First-principles data

- ZnGe$_2$P$_2$ (space group P$\bar{4}$): r²SCAN+rVV10 computed E$_g$^dir 1.11 eV
- Y$_2$FeS$_5$ (space group P2$_1$/c): HSE06+D3 computed E$_g$^dir 1.58 eV, D$_{calc}$ 4.19 g/cm^3
- SrLa$_2$ZnO$_5$ (space group P42$_1$2): r2SCAN meta-GGA computed E$_g$^dir 3.96 eV
- RbPaS$_3$ (space group Cmcm): HSEsol computed E$_g$^dir 2.67 eV, computed band gap including spin-orbit coupling 2.50 eV, D$_{calc}$ 4.95 g/cm^3, decomposition energy (negative if stable) 14 meV per atom
- LaTh2Sb3Te (space group Cc): HSE06 hybrid DFT computed E$_g$^dir 0.58 eV, computed band gap including spin-orbit coupling 0.21 eV
- Ca$_4$HfSi$_4$O$_{14}$·5H$_2$O (space group P1): HSE06 hybrid DFT computed E$_g$^dir 5.85 eV
- MoBe$_4$C$_3$ (space group P6$_3$/mmc): HSE06 hybrid DFT computed E$_g$^dir 0.86 eV
- MgPo (magnesium polonide) (space group F$\bar{4}$3m): HSE06 hybrid DFT computed E$_g$^dir 1.88 eV
- ScAl$_3$O$_6$ (space group P2$_1$/c): r2SCAN meta-GGA computed E$_g$^dir 5.32 eV
- AlOsO$_4$ (space group P2$_1$/c): HSE06 hybrid DFT computed E$_g$^dir 1.80 eV
- BiOF (space group P213): r2SCAN meta-GGA computed E$_g$^dir 3.76 eV [experimental value: BiOF (P4/nmm): band gap = 3.64 eV (optical gap)]
- Cs4NaPbNS3 (space group P1): r2SCAN meta-GGA computed E$_g$^dir 1.32 eV
- Be$_7$B$_2$C$_3$ (space group P6$_3$mc): r²SCANh computed E$_g$^dir 2.92 eV, D$_{calc}$ 2.44 g/cm^3, decomposition energy (negative if stable) 141 meV per atom
- Ni$_7$O$_8$ (space group Fm$\bar{3}$m): HSE06 hybrid DFT computed E$_g$^dir 3.00 eV, D$_{calc}$ 6.29 g/cm^3, decomposition energy (negative if stable) 15 meV per atom
- Ba3YInSb4 (space group Pnma): HSE06 hybrid DFT computed E$_g$^dir 0.68 eV, D$_{calc}$ 5.34 g/cm^3
- In3As5O12 (space group I-43m): HSE06 hybrid DFT computed E$_g$^dir 3.84 eV, computed band gap including spin-orbit coupling 3.84 eV
- tetragonal NbK2RbSe4 (space group I-42m): HSEsol computed E$_g$^dir 2.48 eV, D$_{calc}$ 3.63 g/cm^3
- Zr$_4$Sb$_2$O$_{13}$ (space group P1): HSE06 hybrid DFT computed E$_g$^dir 3.78 eV, computed band gap including spin-orbit coupling 3.78 eV
- ordered BaTe$_{0.2}$S$_{0.8}$ (space group R$\bar{3}$m): HSE06 hybrid DFT computed E$_g$^dir 2.37 eV
- MnZr$_3$N$_5$ (space group Cm): r2SCAN meta-GGA computed E$_g$^dir 1.42 eV
- Ca$_3$TiOS$_4$ (space group P$\bar{1}$): r2SCAN meta-GGA computed E$_g$^dir 0.55 eV
- RhC$_2$O$_5$ (space group Pca2$_1$): HSE06+D3 computed E$_g$^dir 2.76 eV, D$_{calc}$ 3.18 g/cm^3
- Ba$_3$BiAs (space group Cmcm): r²SCAN+rVV10 computed E$_g$^dir 0.60 eV
- AgCuSb$_2$Te$_2$S$_2$ (space group Pmn2$_1$): HSE06 hybrid DFT computed E$_g$^dir 1.69 eV, computed band gap including spin-orbit coupling 1.39 eV